{"compound": "wurtzite GaN", "space_group": "P63mc", "system": "(11-20) surface, 4.8 Å film", "measured": "GaN (P63mc): ionisation energy = 7.5 eV (p-type; sum of electron affinity and band gap)", "method": "WC", "ionization energy [eV]": 5.57}
{"compound": "rutile (titanium dioxide)", "system": "(110) surface, d_slab = 13.0 Å", "measured": "ionisation energy = 8.2 eV ((110) face)", "method": "LDA", "ionization energy [eV]": 7.72}
{"compound": "HfO2", "space_group": "P-3m1", "system": "sheet, 1 layer", "method": "LDA", "ionization energy [eV]": 8.23}
{"compound": "GeBiSbTe4", "system": "2D sheet", "method": "LDA", "remark": "doubtful", "ionization energy [eV]": 5.29}